Calculated properties

Within PET-OMat-S (machine-learned potential), Y3Ru2Zn in P4/mmm is found to have a shear modulus (Hill average) of 31.42 GPa, a Young's modulus (Hill average) of 83.58 GPa, an elastic constant C11 of 148.5 GPa, an elastic constant C12 of 65.81 GPa, an elastic constant C13 of 50.13 GPa and an elastic constant C33 of 117.3 GPa. Within HSE06 hybrid DFT, AuCu2SbS4 in I-42m (+2% uniaxial strain along [001]) is found to have a volume of 21 Å³/atom. Pb₄MgSe₅ in R3̄m was studied in PET-OMAD-S (machine-learned potential), where its volume equals 27 Å³/atom. WPtAu in P4/nmm was studied in HSE06 hybrid DFT, where its density of states within about 0.2 eV of the Fermi level equals 0.336 states/eV per atom, its shear modulus (Hill average) equals 59.94 GPa, its Young's modulus (Hill average) equals 165.2 GPa, its elastic constant C11 equals 414.0 GPa, its elastic constant C12 equals 146.0 GPa and its elastic constant C13 equals 162.0 GPa. Be₄ZrTi in Immm (+1% (001) biaxial strain) was studied in HSE06 hybrid DFT, where its density of states within about 0.2 eV of the Fermi level equals 0.385 states/eV per atom, its energy relative to the unstrained cell equals 2.330 meV/atom and its mean in-plane stress, positive in tension equals 2.940 GPa. Within DFT (PBEsol), ZrNiB4 in Cmmm (remark: without LO-TO splitting) is found to have a highest zone-center phonon of 994 cm-1. Li₂CdCl₂Br₂ in Cmmm was studied in HSE06 hybrid DFT (remark: without LO-TO splitting), where its highest zone-center phonon equals 292 cm-1. Within HSE12s, Eu₃Bi₂ in P3̄m1 is found to have a magnetic moment of 4.2 μB/atom. KNa₂TlCl₄ in P2/m was studied in HSE03, where its bulk modulus equals 21 GPa. Within r2SCAN meta-GGA, HfNi₂As₂ in P3̄m1 is found to have a density of states within about 0.2 eV of the Fermi level of 0.546 states/eV per atom, a Drude plasma energy (mean over directions) of 4.941 eV, a Drude plasma energy (in the basal plane) of 4.884 eV, a Drude plasma energy (along c) of 5.054 eV, a resistivity times mean free path, ρλ (mean over directions) of 11.24 10⁻¹⁶ Ω m² and a resistivity times mean free path, ρλ (in the basal plane) of 11.31 10⁻¹⁶ Ω m². C15 NbCo₂ was studied in r2SCAN meta-GGA, where its lowest optical phonon at the zone centre (negative if imaginary) equals -77.67 cm⁻¹. Te in P3₁21 ([0001]–[11̄00] shear strain: +3%) was studied in DFT-LDA, where its calculated smallest direct gap equals 0.407 eV. When unstrained Te (P3121) is measured, the band gap is 0.33 eV. Within B1WC, MoN₂ in P6̄m2 (-3% (0001) biaxial strain) is found to have an energy relative to the unstrained cell of 40.45 meV/atom and a mean in-plane stress, positive in tension of -24.04 GPa. Within optB86b-vdW, Ta₃Nb₄ in I4/mmm (remark: doubtful: it includes the strain energy of another functional's geometry) is found to have a formation energy of 0.0 eV/atom. CaZnGa₂ in R3̄m was studied in DFT (PBEsol), where its density of states within about 0.2 eV of the Fermi level equals 0.343 states/eV per atom, its mean Fermi velocity equals 7.732 10⁵ m/s, its shear modulus (Hill average) equals 31.95 GPa, its Young's modulus (Hill average) equals 79.69 GPa, its elastic constant C11 equals 115.8 GPa and its elastic constant C12 equals 34.04 GPa. Within SevenNet-l3i5 (machine-learned potential), Mo4V2C3 in P31m (remark: without LO-TO splitting) is found to have a highest zone-center phonon of 674 cm-1.